formula & space group & measured & method & E$_f$ [eV per atom] \\
\hline
NaAgZnSiTe$_4$ & I$\bar{4}$ & - & GGA-PBEsol & -0.28 \\
MgHg$_3$ZnS$_5$ & R3m & - & r²SCAN & -0.64 \\
MoSi2C3 & P3m1 & - & PET-OMat-S (machine-learned potential) & 0.10 \\
rhombohedral AlCl3 (aluminium chloride) & R-3c & AlCl3 (C2/m): formation enthalpy = -704.3 kJ/mol (298.15 K, evaluated thermochemical table) & PET-OMat-S (machine-learned potential) & -1.56 \\